Simulation summary

* CrIrCo2 (space group Cmcm), (010) slab, 8.8 Å film: PBEsol+DMFT calculated energy gap 0.00 eV
* VRu, (110) film, about 13 Å thick, with Cu for the outermost Ru: DFT-PBEsol calculated energy gap 0.00 eV
* Ti4MnSe8 (space group F-43m), (001) slab, 5.2 Å film: DFT-PBEsol calculated energy gap 0.00 eV
* Mn4RhAu3Sb4 (space group P-43m): DFT (LDA) calculated energy gap 0.00 eV
* Mg5LaY2 (space group I4/mmm), (100) slab, 10.6 Å film: HISS calculated energy gap 0.00 eV
* Ru2CoNiGe4 (space group Cm), (010) slab, 7.5 Å film: HSEsol calculated energy gap 0.00 eV
* TlFeS2 (space group C2/m), (100) surface, 5.0 Å film: DFT-HSE06 calculated energy gap 0.00 eV
* Y3NiGa3Sn2 (space group P-62m), (10-10) slab, 12.4 Å film: DFT-r2SCAN calculated energy gap 0.00 eV
* Cu2HgSiS3Se (space group Cm), (010) slab, 15.5 Å film: WC calculated energy gap 0.72 eV
* silver gallium oxide (space group Pna21), (100) slab, 10.9 Å film: DFT (LDA) calculated energy gap 0.28 eV; vs experiment: bulk AgGaO2 (Pna21): band gap 2.2 eV (powder)
* CaNi2P4 (space group Fddd), (100) slab, 6.4 Å film: HISS calculated energy gap 0.00 eV
* Cu3AsTe4 (space group Pmn21): DFT-HSE06 calculated energy gap 0.00 eV
* TaSbO5 (space group Pmc21): DFT-PBEsol (remark: doubtful: a reported test of magnetic order or of stability may not show what is said of it) calculated energy gap 1.26 eV
* WCo5 (space group P-62m), (10-10) slab, 7.5 Å film: DFT-r2SCAN calculated energy gap 0.00 eV
* Bi3As5Se12 (space group Pm): DFT (LDA) calculated energy gap 0.48 eV
* Hf3FeRh2 (space group P4/mmm): DFT-HSE06 calculated energy gap 0.00 eV
* Cr2B (space group I4/mcm), (101) surface, 11.4 Å film: DFT-r2SCAN calculated energy gap 0.00 eV; vs experiment: bulk Cr2B (tetragonal, I4/mcm): band gap 0 eV (metallic, no gap)
* PtRh4 (space group I4/m): DFT-r2SCAN calculated energy gap 0.00 eV
* Ca4PtAu (space group P4/mmm), (101) surface, 12.1 Å film: mBEEF calculated energy gap 0.00 eV
* GaSeTe (space group P1): DFT-HSE06 calculated energy gap 1.48 eV
* Ta5Mo3 (space group C2/m), (010) slab, 6.4 Å film: DFT-PBEsol calculated energy gap 0.00 eV
* RhPtPd2Ga2 (space group Pmc21): DFT-HSE06 calculated energy gap 0.00 eV
* BaMn2Ge2 (space group I4/mmm), (101) slab, 7.7 Å film: HISS calculated energy gap 0.00 eV
* Ti2WCu (space group P4/mmm): DFT-HSE06 calculated energy gap 0.00 eV